DFT results

| Compound | Symmetry | System | Method | Remark | Result | experiment |
|---|---|---|---|---|---|---|
| Cd4SnTe5 | #160 | lattice fixed to that of Cd4ZnTe5 | HSE06 | - | computed VBM–CBM gap 1.20 eV | - |
| CdZnHg2STe3 | #38 | -2.4% isotropic strain within the (001) plane | PET-OMat-S (machine-learned potential) | - | minimum optical phonon frequency ω_min at the Γ point (imaginary modes negative) 17.81 cm⁻¹ | - |
| Pt3Si2 | Cmcm | - | r2SCAN-L | doubtful: it includes the strain energy of another functional's geometry | heat of formation -0.54 eV atom⁻¹ | - |
| VTaC | #160 | - | SevenNet-l3i5 (machine-learned potential) | - | volume 12.7 Å^3/atom | - |
| Rb2AuF5 | #123 | - | r²SCAN | doubtful | harmonic average of the effective mass of holes over crystal directions 1.096 m₀ | - |
| In2Ga2AsSbP2 | #6 | - | HISS | - | average electron effective mass 0.11 m₀ | - |
| MgPb3Sn2Te6 | #156 | - | PBEsol | - | harmonic average of the effective mass of holes over crystal directions 0.092 m₀; Hill shear modulus 25.94 GPa; isotropic Young's modulus in the Voigt–Reuss–Hill (VRH) scheme 65.59 GPa; stiffness matrix element C11 78.30 GPa; stiffness matrix element C12 25.01 GPa | - |
| LiSePS | #6 | - | PBEsol | - | minimum optical phonon frequency ω_min at the Γ point (imaginary modes negative) 110.4 cm⁻¹ | - |
| Cu3SbS4 | P-43m | - | r²SCAN | - | volume 19.4 Å^3/atom | Cu3SbS4 (I-42m): volume = 19.49 Å³/atom (diffraction) |
| Be2Cd3Se5 | #160 | - | rev-vdW-DF2 | - | average electron effective mass 0.10 m₀ | - |
| Ti2RuB2 | #127 | - | TPSS | - | heat of formation -0.92 eV atom⁻¹ | - |
| Ru3Ti2Al | #164 | - | PET-OMAD-S (machine-learned potential) | - | aggregate shear-wave velocity VS 3.494 km s⁻¹; elastic Debye temperature θD 483.9 K | - |
| HgMn3STe3 | #38 | - | r2SCAN+rVV10 | not the ground state | density of states N(E) averaged over approximately EF ± 0.2 eV 0.064 states/eV per atom; spin polarization near EF 55.73 %; largest on-site spin moment 4.555 Bohr magnetons | - |
| YGaSe2 | #6 | lattice fixed to that of LaGaSe2 | PBEsol+SOC | - | computed minimum vertical band gap 0.766 eV | - |
| Rb2AuH5 | #107 | +1.2% isotropic strain within the (001) plane | HISS+SOC | without LO-TO splitting | highest phonon wavenumber at q = 0 (without LO–TO splitting) 2154 cm⁻¹ | - |
| NbZn | #123 | - | optB88-vdW | - | volume 16.1 Å^3/atom | - |